pyrochlore Sc2Si2O7 in Fd-3m, at 4 GPa; DFT (PBEsol); lowest optical phonon at the zone centre (negative if imaginary): 39.16 cm⁻¹
Ti2Cu4Ni2B (titanium copper nickel boride) in I4/mmm; SevenNet-l3i5 (machine-learned potential); volume: 12.1 Å³/atom
PtB (platinum monoboride) in Cmcm; DFT (PBEsol); volume: 10.6 Å³/atom; vs experiment: PtB (P63/mmc): volume 9.91 Å³/atom (diffraction)
In2Te (indium telluride) in R-3m, under 4 GPa pressure; r2SCAN meta-GGA; density of states within about 0.2 eV of the Fermi level: 0.316 states/eV per atom
Y2BiO2 in I4/mmm, +2.4% biaxial strain in the (100) plane, other dimensions held; WC; density of states within about 0.2 eV of the Fermi level: 0.126 states/eV per atom
SiC (carborundum) in I2_12_12_1, under 10 GPa pressure; r2SCAN meta-GGA; volume: 10.5 Å³/atom; vs experiment: SiC (R3m) at ambient pressure: volume 10.35 Å³/atom (diffraction)
MgHg2Te3 (magnesium mercury telluride) in Imm2; HSE06 hybrid DFT; computed band gap: 0.94 eV
InTeS in Cmcm, under 4.5 GPa pressure; DFT (PBEsol); volume: 23.6 Å³/atom
La-Y-Sn compound LaYSn2 in Amm2; DFT (PBEsol) (remark: without LO-TO splitting); top optical phonon: 161 cm-1
CsCaSb (cesium calcium antimonide) in P4/nmm, fixed CsSrSb cell; r2SCAN meta-GGA; mean distance to the nearest neighbour: 3.551 Å; mean distance from the Ca site to its 4 nearest neighbours: 3.245 Å
Mo-W-Ru compound Mo4WRu3 in P4/mmm; DFT (PBEsol) (remark: without LO-TO splitting); top optical phonon: 209 cm-1
Ba-Mg-Cu compound BaMgCu2 in R-3m; DFT (PBEsol) (remark: without LO-TO splitting); top optical phonon: 287 cm-1
ScInW2O8 in P-3m1; PET-MAD-S 1.6 (machine-learned potential); bulk modulus: 36 GPa
Al3AsSb2 in P-4m2, on the lattice of Ga3AsSb2; HSE06 hybrid DFT; computed band gap: 1.40 eV
Sc-Pd-Ga compound Sc3Pd2Ga in P4/mmm; DFT (PBEsol); volume: 17.7 Å³/atom
CoAlSi (cobalt aluminum silicide) in P2_1/m; r2SCAN meta-GGA; lowest optical phonon at the zone centre (negative if imaginary): 193.7 cm⁻¹
CuAgGa2Br8 in C2; r2SCAN+D4; mean electronic relative permittivity: 3.565; long-wavelength refractive index (mean over directions): 1.888
BaSe2 (barium diselenide) in C2/m; DFT (PBEsol); density: 5.442 g/cm³; lattice constant b: 6.131 Å; lattice constant c: 5.054 Å; mean distance from the Ba site to its 6 nearest neighbours: 3.306 Å; vs experiment: BaSe2 (ThC2 type, C2/c): density 4.94 g/cm³ (X-ray diffraction)
KAg2BiCl6 (potassium silver bismuth chloride) in R-3; DFT (PBEsol) (remark: without LO-TO splitting); top optical phonon: 243 cm-1
Cs2HfCl4Br2 in C2/m, under biaxial strain of +3% in the (100) plane, other dimensions fixed; M11; computed band gap: 10.21 eV
Mg2Ge4Te2SSe3 in Cm; DFT-LDA (remark: doubtful: it includes the strain energy of another functional's geometry); energy of formation: -0.48 eV/atom
Ba-Mg-Cu-Ag compound Ba2Mg2CuAg in Imma; HSE06 hybrid DFT; energy of formation: -0.11 eV/atom
V-Ru compound V3Ru in Pm-3n; DFT-LDA; volume: 12.8 Å³/atom
CsCaAt3 in P63/mmc; AM05+SOC; volume: 51.4 Å³/atom